Hf2NbSnS8 [P2/m], ε_[001] = +2%, uniaxial
functional: HISS+SOC
density of states within about 0.4 eV of the Fermi level: 0.173 states/eV per atom

Nb4Mo [R-3m]
functional: PET-OMat-S (machine-learned potential)
remark: without LO-TO splitting
highest zone-center phonon: 213 cm-1

Hg2Zn5S7 [R3m]
functional: PBEsol
volume: 21 Å³/atom

TiGeO4 [I41/amd]
functional: r2SCAN
shear modulus (Hill average): 75.48 GPa
Young's modulus (Hill average): 203.8 GPa
elastic constant C11: 345.2 GPa
elastic constant C12: 156.2 GPa
elastic constant C13: 169.5 GPa

Pt3TeS3Se2 [P3m1], -3% biaxial strain in the (0001) plane
functional: r2SCAN+D3(BJ)
calculated band gap: 0.0 eV

Cu2Cr3NbS8 [R-3m]
functional: r2SCAN
bulk modulus: 97 GPa

orthorhombic FeSi2, at 6 GPa
functional: r2SCAN
hole mass (harmonic mean over directions): 0.268 m_e
experiment: FeSi2 (Cmce) at ambient pressure: hole mass = 0.9 m_e (multi-band fit to Udono's measured conductivity)

Zr4PbC2Se [P-6m2]
functional: PBEsol
remark: without LO-TO splitting
highest zone-center phonon: 567 cm-1

CuInSb [I4mm]
functional: PBEsol
remark: doubtful
mean Fermi velocity: 9.338 10⁵ m/s

Cd3SbCl3 [Pm]
functional: PET-OMat-S (machine-learned potential)
volume: 37 Å³/atom

Na2SrSe2 [P-3m1]
functional: HSE06
lattice constant a: 4.616 Å
lattice constant c: 7.528 Å
density: 3.485 g/cm³
mean distance to the nearest neighbour: 2.929 Å
shortest distance from Se to its first shell of neighbours: 2.866 Å
longest distance from Se to its first shell of neighbours: 3.184 Å

La6Cu2ZnAg3 [I4mm]
functional: SevenNet-l3i5 (machine-learned potential)
bulk modulus: 50 GPa

CuSn4 [P3121]
functional: PET-OMat-S (machine-learned potential)
formation energy: 0.0 eV/atom

AgCu2 [Cmcm]
functional: AM05
calculated band gap: 0.0 eV

Sc3CoIn2 [P4/mmm], at 10 GPa
functional: PBEsol
density of states within about 0.2 eV of the Fermi level: 0.587 states/eV per atom
orbital moment of the most magnetic element: 0.025 μB
spin polarisation near the Fermi level: -1.10 %

Bi2Te3O10 [C2/c]
functional: MACE-MPA-0 (machine-learned potential)
remark: doubtful: it relaxed to a cell whose proportions differ from the given one's by over 8%
formation energy: -1.2 eV/atom

CaTlO6I [P312]
functional: r2SCAN-L
formation energy: -1.2 eV/atom

Sc2AgMg [Cmcm]
functional: WC
calculated band gap: 0.0 eV

La2CoAg [R3m]
functional: PBEsol
energy relative to the P21/m structure: 96.40 meV/atom

Pb2CSn [Ama2]
functional: HSE06
calculated band gap: 0.0 eV

CuMn2InTe4 [I-42m]
functional: SevenNet-0 (machine-learned potential)
bulk modulus: 43 GPa

TaMoIrRh [Pmmm]
functional: r2SCAN
elastic Debye temperature: 391.3 K

ordered Sn0.375Ge0.625Se [Cm], ordering with Cm symmetry, 25% of pairs unlike
functional: HSE06
calculated smallest direct gap: 1.426 eV

CaP2O4 [I4/mmm]
functional: DSH
calculated band gap: 2.3 eV

AlBN2 [P-4m2], ε_biax = +1.5% in the (110) plane
functional: PBEsol
static dielectric constant: 10

ordered NbS1.5Te0.5, two-dimensional structure, uniaxial ε = -0.8% along the shortest lattice translation
functional: PBEsol
remark: doubtful
work function: 5.7 eV

MnPt2Co3 [C2/m], ε_[010] = +0.75%, uniaxial
functional: r2SCAN
remark: doubtful
energy relative to the unstrained cell: 0.246 meV/atom
uniaxial stress, positive in tension: 0.886 GPa

C2N2S [Pbca], ε_biax = +1% in the (100) plane
functional: r2SCAN+D3(BJ)-ATM
energy relative to the unstrained cell: 0.221 meV/atom
mean in-plane stress, positive in tension: 0.197 GPa

C15 NbCr2 [Fd-3m]
functional: rVV10
calculated band gap: 0.0 eV

MgLaAlO4 [Aem2]
functional: r2SCAN
electron effective mass: 0.48 m_e

ordered W0.5Mo0.5Ni [P4/mmm]
functional: HSE06
calculated band gap: 0.0 eV

Al2AsBi [I-42d]
functional: PBEsol
calculated band gap: 0.7 eV